Calculated properties

## HfSTe (C2/m, No. 12), sheet, 2 monolayers
LDA results
workfunction: 5.2 eV

## (010) AgInSn surface (Amm2, No. 38), 8.7 Å thin film
PBE results
workfunction: 4.2 eV

## (110) YPtSb surface (F-43m, No. 216), 6.9 Å thin film
PBEsol results
remark: doubtful
workfunction: 3.8 eV

## (100) IrPdSi2 surface (Pmn21, No. 31), 5.3 Å thin film
r²SCAN results
workfunction: 4.9 eV

## Nb, (110) film, approximately 9 Å thick, with Au on the outermost Nb sites
LDA results
workfunction: 5.0 eV

## (100) SiC surface (C2/m, No. 12), 5.0 Å thin film
LDA results
remark: doubtful
workfunction: 4.7 eV
observed: SiC (hexagonal (listed as wurtzite), P63mc): work function = 4.4 eV

## Fe, (001) film, about 8 Å thick, with Co for the outermost Fe
PBE results
remark: doubtful: the cells may be in different spin or electronic states, so their differences needn't come from the stated change
workfunction: 4.7 eV

## Ca2N (R-3m), (11-20) surface, 5.3 Å film
PBEsol results
workfunction: 2.4 eV
observed: Ca2N (R-3m): work function = 3.5 eV (photoemission)

## (11-20) TiNbC2 surface (R-3m, No. 166), 6.2 Å thin film
r²SCAN results
workfunction: 3.9 eV

## PdSn (Pnma), (010) surface, 3.9 Å film
PBE results
workfunction: 4.4 eV

## (111) LiAu3 surface (Pm-3m, No. 221), 4.6 Å thin film
MS2 results
workfunction: 4.9 eV

## (10-10) MgCo2 surface (P63/mmc, No. 194), 12.3 Å thin film
PBEsol results
workfunction: 3.8 eV

## TaNb2C3 (P-3m1), (10-10) surface, 5.4 Å film
PBEsol results
workfunction: 4.1 eV

## (111) face-centered cubic Sn surface, 5.6 Å thin film
r²SCAN results
workfunction: 4.1 eV
observed: Sn (I41/amd): work function = 4.39 eV (approximate, photoelectric threshold)

## Mo2C (Pbcn), (010) surface, 6.0 Å film
PBEsol results
workfunction: 4.3 eV
observed: Mo2C (phase not stated): work function = 4.74 eV

## (001) rock-salt HfN surface (Fm-3m, No. 225), 11.2 Å thin film
PBEsol results
workfunction: 2.3 eV
observed: HfN (Fm-3m): work function = 3.7 eV

## (100) NiIrSi2 surface (Pmn21, No. 31), 6.9 Å thin film
PBEsol results
workfunction: 5.0 eV

## PdTa2Te2SSe3, sheet
PBEsol results
remark: doubtful
workfunction: 5.0 eV

## (0001) Li5Sn2 surface (R-3m, No. 166), 19.8 Å thin film
PBEsol results
workfunction: 3.5 eV

## WS2 (Pmn21, No. 31), sheet, 2 monolayers
PBE+D3(BJ) results
workfunction: 5.6 eV
observed: WS2 (P63/mmc): work function = 4.9 eV (monolayer, doped)

## (10-10) LiC6 surface (P6/mmm, No. 191), 3.7 Å thin film
PBEsol results
workfunction: 6.2 eV

## TaS2 (R-3m, No. 166), sheet, 2 monolayers
vdW-DF2 results
workfunction: 5.3 eV
observed: TaS2 (P63/mmc): work function = 5.6 eV

## (110) MnZn surface (Pm-3m, No. 221), 10.4 Å thin film
PBEsol results
workfunction: 4.7 eV

## (111) face-centered cubic Rh surface, 6.5 Å thin film
PBE results
workfunction: 5.0 eV
observed: work function = 5.6 eV ((111) face)

## SbTaSe4 (Cm), sheet, 2 layers
LDA results
workfunction: 5.6 eV

## (10-10) Mg5Au surface (R32, No. 155), 9.3 Å thin film
PBE results
workfunction: 3.5 eV

## NbWSe4 (Cm, No. 8), sheet, 1L nanosheet
r²SCAN+D3(BJ) results
workfunction: 5.5 eV

## GeTe, Sb substituting for Ge in a sheet, 25% Sb
HSE06 results
remark: doubtful: the k-mesh, or the interpolation on it, may be too coarse
workfunction: 3.7 eV

## C, B substituting for C in a sheet, under +3.2% of biaxial strain in its plane, 1 in 32
PBEsol results
workfunction: 5.2 eV

## (100) Ti2CSi surface (P21/m, No. 11), 14.0 Å thin film
PBE results
workfunction: 3.5 eV

## Sn2GeTeSe5, sheet
LDA results
remark: doubtful
workfunction: 5.4 eV

## (11-20) NiRu surface (R-3m, No. 166), 6.6 Å thin film
WC results
workfunction: 4.3 eV